Crystal & Symmetry & System & Method & Result & observed \\
\hline
L21 AlFeCo₂ & - & - & WC & mean density of states in a window of roughly ±0.4 eV centred on EF 0.436 states/eV per atom; near-EF spin polarization -0.61 %; largest on-site spin moment 2.733 μ_B & CoFe0.5Al0.5 (Pm-3m): ordered moment = 2.68 μB (film, 10 nm, for Fe, 300 K, XMCD sum rules) \\
Au2Cu2Sn & P4/mbm & Sb substituting for Sn, 1 in 6 & HSE06 & mean density of states in a window of roughly ±0.4 eV centred on EF 0.216 states/eV per atom & - \\